[DFT (PBEsol)] NiV2 [Fm-3m]: calculated Eg = 0.00 eV
[PBE0] Ge4SSe2Te [Pm]: calculated Eg = 1.83 eV
[PBE+D3(BJ)] YInCl2, sheet, two layers, turned 180°, Cl over Y: calculated Eg = 0.00 eV
[DFT (r2SCAN)] Ga2SbBi [R3m]: calculated Eg = 0.00 eV
[HSE06@PBE] MgCdZn2O4 [P-4m2], 1 + 1 superlattice: calculated Eg = 2.30 eV
[DFT (PBE)] SnS2, sheet: calculated Eg = 1.57 eV
[HSE06@PBE] Hf2SnSiO8 [I-4m2]: calculated Eg = 5.33 eV
[PW91] Be8Cu2MgCd [P-4m2], 1 + 1 superlattice: calculated Eg = 0.00 eV
[hybrid DFT (HSE06)] InS, sheet, two layers, turned 180°, S over S: calculated Eg = 2.41 eV
[DFT (PBE)] FeNiB2 [Pmn21]: calculated Eg = 0.00 eV
[r²SCAN0] Ga2Al2Se3S3 [P1], 1 + 1 superlattice: calculated Eg = 3.63 eV
[hybrid DFT (HSE06)] LaLuGeI2, sheet, two layers, turned 180°, I over Ge (remark: doubtful: the run may have ended in a false, metastable or unconverged electronic or spin state): calculated Eg = 0.27 eV
[DFT (LDA)] GaSe, sheet: calculated Eg = 1.88 eV
[HSE06@PBE] Cd3SSe2 [Imm2]: calculated Eg = 1.53 eV
[GW (G0W0@PBE)] rhombohedral LaAlO3 [R-3c]: calculated Eg = 5.83 eV [measured: band gap 5.6 eV (single crystal, optical measurement)]
[HSE06@PBE] CdI2, sheet, two layers, parallel, I over I: calculated Eg = 3.20 eV
[DFT (PBE)] NiAuMgZn [P4/mmm], 1 + 1 superlattice: calculated Eg = 0.00 eV
[vdW-DF] MgZnSi2N4 [P3m1], 2 + 2 superlattice: calculated Eg = 0.86 eV
[HSE06@PBE] HfZrSn2S6Se2 [P3m1], 1 + 1 superlattice: calculated Eg = 1.24 eV
[GLLB-SC] Sn4SSeTe2 [Pm]: calculated Eg = 0.93 eV
[hybrid DFT (HSE06)] cubic BaTiO3: calculated Eg = 3.15 eV [measured: band gap 3.41 eV (thermal gap from high-temperature equilibrium conductivity (above 600 C), conductivity minimum vs PO2)]
[RPBE] Ni2Cu2AlIn [P3m1], 1 + 1 superlattice: calculated Eg = 0.00 eV
[HSE06@PBE] GaS, sheet: calculated Eg = 3.29 eV
[DFT (r2SCAN)] CoFe [P-6m2]: calculated Eg = 0.00 eV [measured: CoFe (phase not stated): band gap 0 eV (metallic, no gap)]
[DFT (LDA)] YFeCuNi3 [P-6m2]: calculated Eg = 0.00 eV
[HSE06@PBE] Zn2SSe [P3m1]: calculated Eg = 2.56 eV
[PBE+D3(BJ)] InPN2, sheet, two layers, parallel, N over N: calculated Eg = 0.00 eV
[DFT (PBE)] Mg3AsP [P3m1], 1 + 1 superlattice: calculated Eg = 1.10 eV
[DFT (LDA)] Ru4Ir2CoNi [P4/mmm], 1 + 1 superlattice: calculated Eg = 0.00 eV
[hybrid DFT (HSE06)] PtSSe, sheet, two layers, turned 180°, Se over Se: calculated Eg = 1.32 eV
[HSE06@PBE] SiGeS4 [Pbcm], 2 + 2 superlattice: calculated Eg = 3.24 eV
[GW (G0W0@PBEsol)] K2PtSeS [Pmmm], 1 + 1 superlattice: calculated Eg = 2.32 eV